C6H5O4N2F (P21/c): theory against experiment

Volume: experiment: 10.24 Å³/atom (294 K, diffraction) | calculated: r2SCAN+rVV10 9.32 Å³/atom